According to HSE06, Rb2LiIrH6 (P-3m1) has a calculated bandgap energy of 4.74 eV.

At the r2SCAN level, Tc3Pt (P63/mmc) shows a calculated bandgap energy of 0.00 eV.

At the HSE06 level, NaMgPuCl6 (P-31c) shows a calculated bandgap energy of 3.63 eV.

At the HSE06 level, ZrHSI (R3m) shows a calculated bandgap energy of 2.56 eV.

According to HSE06, Cs3Ag3As2 (R-3m) has a calculated bandgap energy of 1.96 eV.

According to HSE06, K2Ag2PuSe4 (C2/m) has a calculated bandgap energy of 0.77 eV.

According to HSE06, Hf3Pd2Si4 (C2/m) has a calculated bandgap energy of 0.00 eV.

When Sb2Se3 (orthorhombic, (Sb2Se3)n ribbons along c, Pnma) is measured, the band gap is 1.29 eV (single crystal, 300 K, optical absorption). At the HSE06 level, Sb2Se3 (P21/c) shows a calculated bandgap energy of 1.46 eV.